Q: What does r2SCAN give for Sc2Co3Si (P63/mmc, #194)?
A: The total magnetic moment per atom is 0.00 Bohr magnetons per atom.

Task: estimate the a model fitted to full electron-phonon transport (PBEsol, on bands fitted to HSE06's) result for InS (P63/mmc, #194).
Answer: p-type PF_max (averaged over directions, model fitted to full electron-phonon matrix elements) 6.5 μW/(cm K²)

Task: estimate the r2SCAN result for Pd2Ag2Zn (I4/mmm, #139).
Answer: mass density 10.63 g/cc, E_hull (compound itself excluded from the hull) -6 meV per atom, cohesive energy of the solid 3.40 eV atom⁻¹ and Fermi-level density of states 0.24 per eV per atom

Task: estimate the r2SCAN result for Sc5SbSe5 (C2/m).
Answer: V/N 23.0 Å³ per atom

Task: estimate the DD-RSH-CAM with spin-orbit coupling result for NaCuZrS3 (Pnma, #62).
Answer: calculated band gap 1.80 eV
When NaCuZrS3 (Cmcm) is measured, the band gap is 1.4 eV (powder, diffuse reflectance).

Task: estimate the HSE06 result for pyroxene-type BiGaO3.
Answer: calculated minimum vertical gap between the valence and conduction bands 3.17 eV and calculated band gap including spin-orbit coupling 2.90 eV

Q: What does r2SCAN give for MnNi7As2 (I4/mmm, #139)?
A: The total magnetic moment per atom is 0.00 Bohr magnetons per atom.

Task: estimate the r2SCAN result for a (103) slab of HfVMo (Imma, #74).
Answer: surface energy per unit area 2.57 J m-2